DFT results

Q: What does TPSS give for In2O3 (Pnma)?
A: The calculated minimum direct energy gap is 0.436 eV.
In the lab, In2O3 (Ia-3) shows a band gap of 2.6 eV.

Q: What does DFT-PBEsol give for In₂GaAlS₆ (indium gallium aluminum sulfide) (P6̄m2, No. 187) (at p = 2 GPa)?
A: The ΔV/V is -2.260 %.

Q: What does PBE+D3(BJ) give for InAl2N3 (P-3m1)?
A: The lattice parameter along the a axis is 3.495 Å, the lattice parameter c is 13.30 Å, the volumetric mass density is 4.974 g/cm^3 and the avg. NN distance rNN is 1.994 Å.

Q: What does GFN1-xTB (tight binding) give for GeSi3 (P3m1) (+3% biaxial strain in the (0001) plane, other dimensions held)?
A: The hole effective mass (harmonic mean over directions) is 0.297 m_e, the strain energy per atom is 22.07 meV per atom and the mean in-plane stress σ∥ (positive = tensile) is 4.717 GPa.

Q: What does rev-vdW-DF2 give for GeBiSb3Te7 (P3m1) (remark: doubtful: the gap is so narrow that the bands may be inverted)?
A: The electron band mass is 0.10 m_e.

Q: What does LDA (VWN) give for TiVS₃Se (P3m1, No. 156) (at the lattice parameters of TiMoS₃Se)?
A: The DOS within ~0.2 eV of EF is 0.631 states/eV per atom, the spin polarization P close to the Fermi level is -14.94 % and the maximum local spin moment is 0.304 μB.

Task: estimate the TPSS result for ScSn₂TaO₆ (scandium tin tantalum oxide) (Amm2, No. 38).
Answer: hole effective mass (harmonic mean over directions) 0.558 m_e

Task: estimate the DFT-PBE result for hcp Ag (P63/mmc) (-1.5% biaxial strain in the (0001) plane).
Answer: lowest ω_opt(Γ) (< 0 if imaginary) 61.46 cm^-1

Q: What does DFT-PBE give for HfS2 (Fd-3m) (+2% biaxial strain in the (111) plane, other dimensions held)?
A: The hole effective mass (harmonic mean over directions) is 0.525 m_e, the strain energy per atom is 5.868 meV per atom and the mean in-plane stress σ∥ (positive = tensile) is 2.056 GPa.

Q: What does DFT-r2SCAN give for Nb2AsP (Cm) (-4.5% uniaxial strain along [100], other dimensions held)?
A: The DOS within ~0.4 eV of EF is 0.221 states/eV per atom, the strain energy per atom is 31.16 meV per atom and the σ_uniaxial (tensile > 0) is -13.51 GPa.

Task: estimate the PBE+D3(BJ) result for 2H-NbSe₂ (-1% isotropic strain within the (0001) plane).
Answer: DOS within ~0.2 eV of EF 0.825 states/eV per atom, strain energy per atom 2.547 meV per atom and mean in-plane stress σ∥ (positive = tensile) -1.827 GPa

Task: estimate the r²SCAN+rVV10 result for HgMn₃Te₄ (mercury manganese telluride) (P3̄m1, No. 164) (remark: doubtful: it includes the strain energy of another functional's geometry).
Answer: E_form -0.31 eV per atom

Q: What does DFT-PBEsol give for Al₄Sb₃P (P4̄3m, No. 215) (uniaxial strain ε = +3% along [111])?
A: The electron band mass is 0.20 m_e.

Q: What does SevenNet-0 (machine-learned potential) give for Zn2In3AlO8 (R-3m)?
A: The E_form is -1.77 eV per atom.

Task: estimate the DFT-r2SCAN result for PbMnCl₆ (lead manganese chloride) (Pmma, No. 51).
Answer: net magnetization 0.49 μ_B/atom

Q: What does DFT-PBEsol give for SnPb₄Ge₅ (tin lead germanide) (I4̄, No. 82)?
A: The mean atomic volume is 30.9 Å³/atom.

Q: What does DFT-PBE give for AuAg8In2Sb (Amm2) (+1.6% biaxial strain in the (001) plane)?
A: The mean atomic volume is 19.8 Å³/atom.

Q: What does DFT-PBEsol give for CaTiO₃ (calcium titanium oxide) (I4/mcm, No. 140) (at the lattice parameters of SrTiO₃)?
A: The avg. NN distance rNN is 2.072 Å and the ⟨dNN⟩ (Ca site, 12-fold coordination) is 2.764 Å.

Task: estimate the DFT-PBE result for InGaAl2N4 (Cm) (-2% biaxial strain in the (001) plane).
Answer: electron band mass 0.19 m_e

Task: estimate the DFT-PBEsol result for Hf₃Ti₃N₄O₆ (Cm, No. 8).
Answer: hole effective mass (harmonic mean over directions) 1.532 m_e

Task: estimate the DFT-PBE result for Co₃NiSi₈ (cobalt nickel silicide) (Pmmm, No. 47) (+3% isotropic strain within the (001) plane).
Answer: calculated band gap 0.00 eV

Q: What does RPBE give for NbTe₂ (niobium telluride) (R3m, No. 160)?
A: The DOS within ~0.2 eV of EF is 0.913 states/eV per atom and the mean Fermi velocity ⟨vF⟩ is 2.552 10⁵ m/s.

Q: What does DFT-r2SCAN give for ScIn₂GaO₆ (scandium indium gallium oxide) (P6̄m2, No. 187)?
A: The mean atomic volume is 12.2 Å³/atom.

Q: What does RPBE give for MgZn₃O₄ (magnesium zinc oxide) (Cm, No. 8) (Cm chemical order, 46% hetero-pairs) (remark: doubtful: it includes the strain energy of another functional's geometry)?
A: The E − E(Pm ordering) is -0.240 meV per atom.

Q: What does DFT-PBEsol give for GeZr2SnO8 (Amm2)?
A: The electron band mass is 0.30 m_e.

Q: What does MACE-MPA-0 (machine-learned potential) give for LiNiAl₂ intermetallic (Fm3̄m, No. 225) (remark: without LO-TO splitting)?
A: The ω_max(Γ) is 481 cm^-1.

Task: estimate the DFT-PBEsol result for tetragonal BaTiO₃ (-1.5% isotropic strain within the (001) plane).
Answer: mean atomic volume 12.5 Å³/atom
Experimentally, unstrained BaTiO3 (P4mm) has a volume of 12.85 Å³/atom (diffraction).

Task: estimate the DFT-r2SCAN result for Li₂BiNbO₆ (lithium bismuth niobium oxide) (R3, No. 146).
Answer: electron band mass 0.71 m_e

Q: What does PBE+D3 give for Ga4Al4P7As (P3m1) (+0.5% uniaxial strain along [0001])?
A: The electron band mass is 0.32 m_e.

Task: estimate the SevenNet-0 (machine-learned potential) result for GaPO₄ (C222₁, No. 20) (uniaxial strain ε = -0.8% along [010]).
Answer: strain energy per atom 0.109 meV per atom and σ_uniaxial (tensile > 0) -0.296 GPa

Q: What does DFT (LDA) give for AuInSn intermetallic (Cm, No. 8) (+3% isotropic strain within the (001) plane)?
A: The longest Au–X distance (X = first-shell neighbor) is 2.926 Å and the strain along the (001) plane normal is -3.352 %.

Task: estimate the DFT (LDA) result for Ba₂ScTaO₆ (barium scandium tantalum oxide) (P4/mmm, No. 123) (remark: doubtful).
Answer: hole effective mass (harmonic mean over directions) 1.648 m_e